Q: What does vdW-DF2 give for a CuCoGe$_{2}$(100) slab (Pmn2$_{1}$) (8.7 Å thick film)?
A: The near-Fermi-level density of states (DOS, window half-width ≈ 0.2 eV) is 0.619 states/eV per atom.

Task: estimate the SevenNet-l3i5 (machine-learned potential) result for the neutral C vacancy (V$_{C}$) (site 1 of 3) in Ti$_{8}$C$_{5}$ (R-3m) (26-atom host supercell, Ti-rich regime).
Answer: E$_{form}$ 0.7 eV

Task: estimate the CHGNet 0.3.0+D3(BJ) (machine-learned potential) result for a Ga$_{2}$Al$_{2}$P$_{2}$AsSb(010) slab (Cm) (4.0 Å thick film).
Answer: surface energy σ 0.6 J/m²

Task: estimate the DFT-PBE result for a substitutional Cd impurity at the Al site (Cd$_{Al}$) in AlScN$_{2}$ (C2/m) (biaxial ε$_{∥}$ = +1% in (11-20) ({110} in cubic indices), 11.1% Cd).
Answer: a-axis length 5.349 Å, b 3.094 Å, c 5.300 Å, average nearest-neighbor distance at the 6-coordinate dopant site 2.280 Å and relative variation of the volume per atom 1.655 %

Task: estimate the DFT-r2SCAN result for GaInAsSb (R3m).
Answer: V/N 29 Å³ per atom

Q: What does HSE06@PBE give for a Ga$_{3}$As$_{2}$Sb(010) slab (Imm2) (18.5 Å thick film)?
A: The calculated VBM–CBM gap is 1.1 eV.

Task: estimate the PET-OMat-S (machine-learned potential) result for a ScGdSi$_{2}$(110) slab (Amm2) (8.4 Å thick film).
Answer: surface energy σ 1.0 J/m²

Task: estimate the DFT-PBEsol result for orthorhombic ScLaO$_{3}$ (Pnma).
Answer: a-axis length 5.767 Å, b 8.041 Å, c 5.641 Å, density 5.887 g/cm³, mean nearest-neighbour distance 2.145 Å and shortest interatomic contact 2.086 Å
Measurements on it find a = 5.791, b = 8.095, c = 5.68 Å (diffraction, on the paper's own axes) and a density of 5.786 g/cm³ (perovskite, from unit-cell volume).

Q: What does LDA (VWN) give for TaNb2 (Fmmm)?
A: The calculated VBM–CBM gap is 0.0 eV.

Q: What does r2SCAN+rVV10 give for CrAg$_{3}$O$_{4}$Cl (P4/nmm)?
A: The calculated VBM–CBM gap is 0.9 eV.

Q: What does DFT-PBEsol give for Ga2AsBr (Pmn21)?
A: The bulk modulus B is 28 GPa.

Q: What does vdW-DF2 give for a (110)-oriented slab of AgNi (roughly 8 Å in thickness, outermost Ag sites occupied by Cu)?
A: The calculated VBM–CBM gap is 0.0 eV.

Q: What does DFT (LDA) give for AlGa$_{3}$N$_{4}$ (Cm)?
A: The a-axis length is 11.56 Å, the b is 3.140 Å, the c is 5.435 Å, the density is 5.569 g/cm³, the mean nearest-neighbour distance is 1.906 Å and the β (conventional cell) is 118.0 °.

Q: What does SevenNet-0+D3(BJ) (machine-learned potential) give for a WLi$_{4}$O$_{4}$(101) slab (I4/m) (8.7 Å thick film)?
A: The surface energy σ is 0.7 J/m².

Q: What does PET-OMat-S+D3(BJ) (machine-learned potential) give for BiSbSeTe$_{2}$ (C2/m)?
A: The bulk modulus B is 30 GPa.

Q: What does DFT-PBE give for the neutral Ni vacancy (V$_{Ni}$) (site 4 of 4) in Ni$_{5}$Pt$_{3}$Si$_{8}$ (Cm) (32-atom simulation cell)?
A: The near-Fermi-level density of states (DOS, window half-width ≈ 0.4 eV) is 0.301 states/eV per atom.

Task: estimate the DFT-PBE result for a Ru$_{4}$Nb$_{3}$Ta(010) slab (Cmmm) (18.0 Å thick film).
Answer: mean nearest-neighbour distance 2.659 Å, separation of the film's two opposite outermost atomic planes 17.15 Å and shortest interatomic contact 2.580 Å

Task: estimate the DFT-PBEsol result for alpha′-CoFe.
Answer: a-axis length 2.811 Å, density 8.583 g/cm³, mean nearest-neighbour distance 2.434 Å and shortest interatomic contact 2.434 Å
In experiments on CoFe (Pm-3m), a = 2.855 Å (CsCl type (B2)) and the density is 8.2 g/cm³ (wairauite).

Q: What does DFT-PBEsol give for the (100) surface of HgLiTe (Pnma) (15.7 Å film) (remark: doubtful: the cells may differ in a second way, such as a distortion that only some of them made, so their differences needn't come from the stated change)?
A: The surface energy σ is 0.3 J/m².

Q: What does DFT-PBE give for a substitutional Rh impurity at the Ni site (Rh$_{Ni}$) (8-fold site) in Al$_{6}$Ni$_{3}$Co$_{2}$Ir (Fmmm) (1/6 substitution)?
A: The a-axis length is 5.779 Å, the b is 5.779 Å, the c is 17.83 Å, the average nearest-neighbor distance at the 8-coordinate dopant site is 2.545 Å and the relative variation of the volume per atom is 0.794 %.

Q: What does PBE+D3 give for an AlGaP$_{2}$(110) slab (Pmc2$_{1}$) (10.0 Å thick film) (remark: doubtful: it includes the strain energy of another functional's geometry)?
A: The surface energy σ is 1.0 J/m².

Q: What does DFT-PBEsol give for a neutral Ir vacancy (V$_{Ir}$) in fcc Ir (27-atom simulation cell)?
A: The average nearest-neighbor outward relaxation at the defect site is -0.029 Å and the max. displacement of host atoms is 0.029 Å.

Task: estimate the DFT (LDA) result for Co$_{6}$TiSi$_{2}$Ge$_{4}$ (P-6m2).
Answer: near-Fermi-level density of states (DOS, window half-width ≈ 0.4 eV) 0.742 states/eV per atom

Task: estimate the PET-OMAD-S (machine-learned potential) result for a neutral interstitial Cu atom (Cu$_{i}$) in trigonal Te (27 atoms per supercell, pure elements as reference) (remark: doubtful: it includes the strain energy of another functional's geometry).
Answer: E$_{form}$ 0.7 eV

Task: estimate the PBEsol+D3(BJ) result for a Sr$_{2}$KAsI$_{2}$(11-20) slab (P-6m2) (9.0 Å thick film).
Answer: IP 2.7 eV

Task: estimate the DFT-PBE result for an AlNbTiC(11-20) slab (P-3m1) (7.7 Å thick film).
Answer: E$_{vac}$ − E$_{F}$ 3.4 eV

Task: estimate the DFT-PBEsol result for CaBe2Ge2 (P4/nmm).
Answer: near-Fermi-level density of states (DOS, window half-width ≈ 0.4 eV) 0.142 states/eV per atom

Task: estimate the DFT-PBEsol result for the neutral Al vacancy (V$_{Al}$) (13-fold site) in Al$_{4}$Ni$_{3}$Pt (P4/mmm) (32 atoms per supercell, pure elements as reference).
Answer: E$_{form}$ 2.0 eV

Task: estimate the DFT-PBE result for the (010) surface of SnGe2SeTe2 (Cm) (6.3 Å film).
Answer: surface energy σ 0.3 J/m²

Q: What does DFT-PBEsol give for SiGe$_{2}$N$_{4}$ (P2$_{1}$/m)?
A: The a-axis length is 7.884 Å, the b is 3.024 Å, the c is 7.916 Å, the density is 4.642 g/cm³, the mean nearest-neighbour distance is 1.778 Å and the β (conventional cell) is 119.6 °.

Task: estimate the DFT-PBEsol result for the (110) surface of MnFePdSi (F-43m) (8.2 Å film).
Answer: near-Fermi-level density of states (DOS, window half-width ≈ 0.2 eV) 0.722 states/eV per atom, spin polarization ratio near the Fermi energy 13.51 % and highest spin moment of any atom 3.542 Bohr magnetons

Task: estimate the PET-OMat-S (machine-learned potential) result for Nb$_{5}$CN$_{4}$ (I4/m) (remark: without LO-TO splitting).
Answer: top zone-centre optical mode 693 cm⁻¹